{"compound": "monoclinic Ti2MoCr", "space_group": "P21/m", "method": "DFT (r2SCAN)", "volume per atom [A^3/atom]": 15.6}
{"compound": "monoclinic Rh3SbTe5", "space_group": "Pm", "method": "r2SCAN+rVV10", "volume per atom [A^3/atom]": 23.4}
{"compound": "tetragonal Hf3Ti2Co2Pd13", "space_group": "P4/mmm", "method": "DFT (r2SCAN)", "volume per atom [A^3/atom]": 15.0}
{"compound": "triclinic BiScO2", "space_group": "P-1", "method": "r2SCAN+rVV10", "volume per atom [A^3/atom]": 18.7}
{"compound": "α-arsenic tritelluride", "method": "hybrid DFT (HSE06)", "volume per atom [A^3/atom]": 30.2, "experiment": "volume = 28.35 Å³/atom (300 K, diffraction)"}
{"compound": "Cu2Se3", "space_group": "Pnma", "method": "r2SCAN+rVV10", "volume per atom [A^3/atom]": 19.8}
{"compound": "alpha-boron trioxide", "space_group": "P3121", "method": "r2SCANh", "volume per atom [A^3/atom]": 9.1, "experiment": "volume = 9.05 Å³/atom (diffraction)"}
{"compound": "monoclinic Na3Os2Sb5", "space_group": "Pc", "method": "DFT (r2SCAN)", "volume per atom [A^3/atom]": 23.4}
{"compound": "GaSn3As5", "space_group": "P-4", "method": "r2SCAN+rVV10", "volume per atom [A^3/atom]": 26.4}
{"compound": "orthorhombic Pd9Pb", "space_group": "Cmmm", "method": "DFT (r2SCAN)", "volume per atom [A^3/atom]": 15.7}
{"compound": "FeWN2", "space_group": "P63/mmc", "method": "DFT (r2SCAN)", "volume per atom [A^3/atom]": 9.8}
{"compound": "tetragonal Cs3MnBr5", "space_group": "I4/mcm", "method": "r2SCAN+U+rVV10", "volume per atom [A^3/atom]": 38.4, "experiment": "volume = 39.83 Å³/atom (diffraction)"}
{"compound": "Au2TaF3", "space_group": "C2/c", "system": "no spin", "method": "DFT (r2SCAN)", "volume per atom [A^3/atom]": 16.3}
{"compound": "monoclinic SnNb2O7", "space_group": "P21/c", "method": "r2SCAN+rVV10", "volume per atom [A^3/atom]": 11.9}
{"compound": "ScGaTe2Se", "space_group": "P63/mmc", "method": "r2SCAN+rVV10", "volume per atom [A^3/atom]": 28.7}
{"compound": "Cd3SnP2S2", "space_group": "Pmc21", "method": "r2SCAN+rVV10", "volume per atom [A^3/atom]": 25.1}